DFT results

Cu5Zn8 (space group I-43m), +1% biaxial strain in the (001) plane by PBE -> energy relative to the unstrained structure 1.350 meV/atom, average in-plane stress (tensile positive) 1.835 GPa
L12 ScGa3 (space group Pm-3m), on the lattice of ScAl3 by SevenNet-l3i5 (machine-learned potential) -> longitudinal acoustic velocity (polycrystalline average) 3.963 km s⁻¹, transverse sound velocity vt of the polycrystalline aggregate 1.812 km s⁻¹, elastic-constant Debye temperature TD 234.4 K
KBiZr2O6 (space group No. 123) by mBJ (remark: doubtful) -> directional harmonic mean hole mass ⟨1/mh*⟩⁻¹ 2.041 m_e
TiMo2WTe8 (space group No. 25), (010)-plane biaxial strain: -1.5% by rev-vdW-DF2 -> density of states within about 0.4 eV of the Fermi energy 0.446 states/eV per atom, energy relative to the unstrained structure 4.854 meV/atom, average in-plane stress (tensile positive) -1.966 GPa
HfZrN2Cl2, sheet by HSE06 -> computed minimum vertical band gap 3.424 eV
CdCl2-type CoCl2, uniaxially strained by -0.8% along [11-20] by rVV10 -> average volume per atom 20.7 Å^3/atom [lab value: unstrained CoCl2 (R-3m): volume = 21.09 Å³/atom (diffraction)]
InGaN2 (space group No. 26), uniaxially strained by -1% along [001] by PBE (remark: doubtful) -> avg. transverse strain εT 0.306 %
TaWN2 (space group No. 187), (10-10)-plane biaxial strain: -1.5% by PBEsol -> density of states within about 0.2 eV of the Fermi energy 0.401 states/eV per atom, ⟨vF⟩ 5.713 10⁵ m/s, energy relative to the unstrained structure 12.28 meV/atom, average in-plane stress (tensile positive) -12.66 GPa
YAl3O6 (space group No. 12) by SevenNet-l3i5 (machine-learned potential) -> Voigt–Reuss–Hill shear modulus 72.42 GPa, VRH Young's modulus 184.5 GPa, VRH Poisson's ratio 0.274, longitudinal acoustic velocity (polycrystalline average) 7.857 km s⁻¹, transverse sound velocity vt of the polycrystalline aggregate 4.386 km s⁻¹, elastic-constant Debye temperature TD 639.9 K
RbGaO2 (space group No. 227), (001)-plane biaxial strain: +2% by PBEsol (remark: doubtful) -> directional harmonic mean hole mass ⟨1/mh*⟩⁻¹ 2.024 m_e, average in-plane stress (tensile positive) 0.988 GPa
InAl2BP4 (space group No. 156), uniaxially strained by -0.75% along [0001] by HSE06@PBE -> computed bandgap energy 0.92 eV
GaAl2AsSb2 (space group No. 44) by HSE06@PBE -> computed bandgap energy 1.16 eV
WMoN2 (space group P3m1) by r2SCAN -> density of states within about 0.4 eV of the Fermi energy 0.374 states/eV per atom
PtTe (space group No. 166), (0001)-plane biaxial strain: +1% by PBE+D3(BJ) -> unit-cell parameter a 4.002 angstrom, lattice parameter c 19.33 angstrom, density 11.99 g cm⁻³, ⟨dNN⟩ 2.610 angstrom, minimum distance from Te to its nearest neighbors 2.610 angstrom, maximum first-shell Te–neighbour separation r_max 2.610 angstrom [lab value: unstrained PtTe (R-3m): a = 3.953, c = 19.794 Å (single crystal, 200 K, single-crystal X-ray diffraction)]
NaScW2O8 (space group No. 82) by PET-MAD-S 1.6 (machine-learned potential) -> average volume per atom 11.7 Å^3/atom
Cd2MgSeTe2 (space group P3m1), -1% biaxial strain in the (0001) plane by PBE -> energy relative to the unstrained structure 1.598 meV/atom, average in-plane stress (tensile positive) -0.689 GPa